Crystal	Symmetry	System	experimental value	Method	Remark	Result
tetragonal Cs2Sr2PBi	P4mm	-	-	SevenNet-l3i5 (machine-learned potential)	-	ΔHf -0.71 eV per atom
rhombohedral CuSnS3	R-3	-	-	HLE17	-	DOS within ~0.2 eV of EF 0.755 states/eV per atom
Sn3Ge5	Cm	+3% biaxial strain in the (001) plane, other dimensions held	-	r²SCAN	-	average nearest-neighbor distance 2.583 Å; shortest bond length from Ge to its first coordination sphere 2.528 Å; maximum distance from Ge to its first-shell neighbors 2.783 Å
hexagonal VFeP	P6_3/mmc	-	-	HSE12	-	DOS within ~0.2 eV of EF 0.378 states/eV per atom
Cu3Au-type Pt3In	-	ε_biax = -0.8% in the (111) plane	-	PET-OMAD-S (machine-learned potential)	-	energy relative to the unstrained structure 2.091 meV atom⁻¹; direction-averaged in-plane stress σip (positive for tension) -2.675 GPa
Zn3CdC4N8	R-3m	-	-	HSE	-	calculated band gap 3.31 eV
cubic Rb2MgZnF6	Fm-3m	-	-	DSH	-	calculated band gap 11.92 eV
monoclinic AlIn3P3Sb	Pm	uniaxially strained by -1.2% along [100]	-	GGA-PBEsol	-	volume per atom 25.9 Å3/atom
Y6AlCr2N3	C2/m	-	-	AM05	not the ground state; doubtful: it includes the strain energy of another functional's geometry	ΔH_mix relative to Y2CrN (R-3m) and Y2AlN (R-3m) -21.29 meV atom⁻¹
cubic Ca2AuCu	Fm-3m	-	-	vdW-DF-cx	-	elastic tensor component C44 37.37 GPa; Poisson's ratio (Voigt–Reuss–Hill average) 0.291; speed of sound (longitudinal, polycrystalline) 3.842 km s⁻¹; polycrystalline transverse sound velocity 2.084 km s⁻¹; elastic-constant Debye temperature TD 246.2 K
tetragonal Al8Si	I4/mmm	-	-	AM05	-	DOS within ~0.2 eV of EF 0.406 states/eV per atom
V3Co4Zn	R-3m	on the lattice of Ti3Co4Zn	-	r²SCAN	-	net spin moment 0.62 Bohr magnetons per atom
trigonal HgSbP	P3m1	-	-	optB88-vdW	-	DOS within ~0.2 eV of EF 0.070 states/eV per atom
monoclinic Cr4AlInB4	C2/m	-	-	SevenNet-l3i5 (machine-learned potential)	-	K0 190 GPa
gamma-H4NBr	P4/nmm	-	-	HSE06+D3	-	lowest optical-branch frequency at the BZ center (negative for an imaginary mode) 73.97 cm⁻¹
trigonal Fe3Al2Si	P-3m1	-	-	GGA-PBEsol	-	polycrystalline transverse sound velocity 4.543 km s⁻¹; elastic-constant Debye temperature TD 676.1 K
hexagonal TaZrCN	P6_3mc	-	-	GGA-PBEsol	-	elastic tensor component C33 588.5 GPa; elastic tensor component C44 160.5 GPa; Poisson's ratio (Voigt–Reuss–Hill average) 0.254; speed of sound (longitudinal, polycrystalline) 6.923 km s⁻¹; polycrystalline transverse sound velocity 3.978 km s⁻¹; elastic-constant Debye temperature TD 580.2 K
rhombohedral Na3WO3F3	R3	uniaxially strained by -1.2% along [0001]	-	r²SCAN	-	⟨ε⊥⟩ 0.299 %
trigonal zinc sulphide (ZnS)	P3m1	-	ZnS (wurtzite 2H, P63mc): density 4.09 g/cm³ (X-ray density)	HSE	-	cell length a 3.835 Å; unit-cell parameter c 25.08 Å; crystallographic density Dx 4.051 g/cm³; average nearest-neighbor distance 2.349 Å; shortest bond length from S to its first coordination sphere 2.348 Å; maximum distance from S to its first-shell neighbors 2.353 Å
tetragonal Sr2TiRuO6	I4/m	at 10 gigapascals	-	r²SCAN	-	cell length a 5.435 Å; unit-cell parameter c 7.745 Å; crystallographic density Dx 6.100 g/cm³; average nearest-neighbor distance 2.058 Å; shortest bond length from Ti to its first coordination sphere 1.919 Å; maximum distance from Ti to its first-shell neighbors 1.924 Å
tetragonal Ga2BAs3	I-4m2	ε_biax = +3% in the (001) plane	-	r²SCAN	-	perpendicular strain ε⊥ along the (001) normal -2.148 %
monoclinic In2SSe2	Cc	-	-	GGA-PBEsol	-	polycrystalline transverse sound velocity 1.646 km s⁻¹; elastic-constant Debye temperature TD 179.6 K
scheelite zirconium germanate	-	ε_biax = +3% in the (001) plane	unstrained ZrGeO4 (I41/a): highest zone-centre phonon 802 cm⁻¹ (powder, Raman spectroscopy)	GGA-PBEsol	without LO-TO splitting	highest phonon wavenumber at q = 0 (without LO–TO splitting) 720 cm⁻¹
SrPb4Se2S3	Immm	-	-	r²SCAN+rVV10+SOC	-	ΔHf -0.95 eV per atom